DFT results

With GGA-PBE, we obtain for the rhombohedral ordered Cd0.5Hg0.5Te(11-20) surface [R3m] (7.0 Å film) an ionization energy of 5.12 eV. With r2SCAN+rVV10, we obtain for the tetragonal ordered CdS0.5Se0.5(110) surface [P4/mmm] (13.8 Å film) an ionization energy of 5.26 eV. Calculations on the rutile GeO2(001) surface [P42/mnm] (10.2 Å film) with r²SCAN yield an ionization energy of 7.24 eV. Calculations on a sheet of MoSeTe [R3m] (2 layers) with PBE+rVV10L (remark: doubtful) yield an ionization energy of 5.39 eV. As measured, GeS (orthorhombic (GeS-type, Pnma)) has an ionisation energy of 5.7 eV (photoemission). Calculations on a free-standing 2D crystal of orthorhombic GeS (5 layers) with vdW-DF-cx yield an ionization energy of 5.02 eV. Calculations on the (001) surface of SnGeO4 [I41/a] (8.0 Å film) with GGA-PBE yield an ionization energy of 7.75 eV. Calculations on the monoclinic ZnSnO3(001) surface [C2/m] (12.0 Å film) with HSE06@PBE yield an ionization energy of 9.03 eV. With GGA-PBEsol, we obtain for the 4H-SiC(10-10) surface [P63mc] (5.3 Å film, hydrogen-capped) an ionization energy of 5.08 eV. With GGA-PBE, we obtain for the trigonal GaBP2(11-20) surface [P3m1] (7.0 Å film) an ionization energy of 5.16 eV. Calculations on the orthorhombic LaGaO3(001) surface [Pnma] (11.0 Å film) with GGA-PBEsol yield an ionization energy of 6.14 eV. Calculations on the (110) surface of YSc2In2N5 [I4mm] (7.0 Å film) with revTPSS yield an ionization energy of 3.81 eV. With PBE+D3(BJ), we obtain for the rhombohedral BeZnSTe(11-20) surface [R3m] (5.9 Å film) an ionization energy of 5.44 eV.